Simulation summary

compound	symmetry	system	expt.	method	remark	result
YZn₂Ge	P4/mmm	(001) biaxial strain, ε = +0.8%	-	PET-OMAD-S (machine-learned potential)	-	min. optical phonon freq. at Γ (imag. as negative) 58.12 1/cm
Fe₃PbSi₂	P-6m2	-	-	DFT-PBEsol	-	bulk modulus B 153 GPa
Al₅As₃Bi₂	R3m	-	-	MACE-MPA-0 (machine-learned potential)	-	volume per atom 26.8 A^3/atom
InSnSb	P6₃mc	+1.2% [0001] uniaxial strain	-	HSEsol+SOC	-	volume per atom 28.6 A^3/atom
Zr₄Te₃S	Pm	-	-	DFT-r2SCAN	-	theoretical density 6.949 g/cc; avg. NN distance r_NN 2.782 angstrom; unit-cell parameter a 6.868 angstrom; length of lattice vector b 3.726 angstrom; cell length c 7.283 angstrom; cell angle beta (conventional cell) 91.13 °
Hf2InC	R-3m	-	Hf2InC (P63/mmc): resistivity 19 μΩ cm (300 K)	DFT-PBEsol	-	ρ_ab (phonon-limited, 300 K) 9.144 μΩ·cm; c-axis ρ_e-ph at 300 K 40.06 μΩ·cm; dimensionless electron–phonon coupling λ_el-ph 0.182; electron mean free path at 300 K 16.27 nm
SnHfSiGeO7	P1	-	-	r²SCAN+D3(BJ)-ATM	-	static ε_r 20.1
Be₂ZnCdSe₄	Pc	-	-	OFR2	doubtful: it includes the strain energy of another functional's geometry	energy of mixing ΔE_mix (reference states: BeZnSe₂ and BeCdSe₂, both in space group Pna21) 6.140 meV/atom
KInS2	P3m1	-	KInS2 (C2/c): volume 27.91 Å³/atom (diffraction)	DFT-HSE06	-	volume per atom 26.2 A^3/atom
K2LiInF6	Fm-3m	-	-	DFT-PBEsol	-	min. optical phonon freq. at Γ (imag. as negative) -29.92 1/cm
Ca₄Ir₂InGaN₂	I4/mmm	-	-	rev-vdW-DF2	-	volume per atom 19.5 A^3/atom
Co2Al2Si	P-3m1	+1% uniaxial strain along [0001]	-	DFT (LDA)	-	calculated band gap 0.00 eV
Sn₂TiSe₄Te₂	C2/m	-	-	rev-vdW-DF2	doubtful: it relaxed to a cell whose proportions differ from the given one's by over 8%	volume per atom 28.4 A^3/atom
MnSnS₄	P2/m	[010]–[001] shear strain: +1.5%	-	MS-PBEl	-	net magnetic moment μ 0.50 Bohr magnetons per atom
ZrGeSb	P4/nmm	uniaxial ε_[001] = +2%, ε_⊥ = 0	-	r²SCAN+SOC	-	density of electronic states g(E) within roughly 0.2 eV on either side of the Fermi level 0.337 states/eV per atom; strain energy E_s 5.416 meV/atom; stress along the uniaxial loading direction (positive for tension) 3.996 GPa
Mo₂Si₃C₅	R3m	-	-	DFT-HSE06	-	volume per atom 11.2 A^3/atom
ZrSiC₂	R3m	-	-	DFT-PBEsol	-	min. optical phonon freq. at Γ (imag. as negative) -36.95 1/cm
thortveitite-type indium disilicate	-	-	highest zone-centre phonon 1175 cm⁻¹ (infrared spectroscopy)	DFT-PBEsol	without LO-TO splitting	highest phonon wavenumber at q = 0 (without LO–TO splitting) 1123 1/cm
Ag₃AuC₄N₄S₄	Pm	-	-	DFT-HSE06	-	volume per atom 22.3 A^3/atom
KClF₂	C2/m	-	-	DFT-r2SCAN	-	bulk modulus B 15 GPa
Sr2SnI6	C2/m	-1.5% biaxial strain in the (001) plane	-	rVV10	-	volume per atom 43.3 A^3/atom
Au₂InAlS₂Se₂	C2	(010) biaxial strain, ε = -3%	-	DFT-r2SCAN	doubtful: two programs disagree under PBEsol	calculated minimum vertical band gap 2.263 eV
Ba2ZnWO6	Fm-3m	-	-	r²SCANh	-	calculated band gap 4.26 eV
Ti₂Zr₄B₃C	C2	at the lattice parameters of Hf₂Zr₄B₃C	-	PET-OMAD-S (machine-learned potential)	without LO-TO splitting	highest phonon wavenumber at q = 0 (without LO–TO splitting) 519 1/cm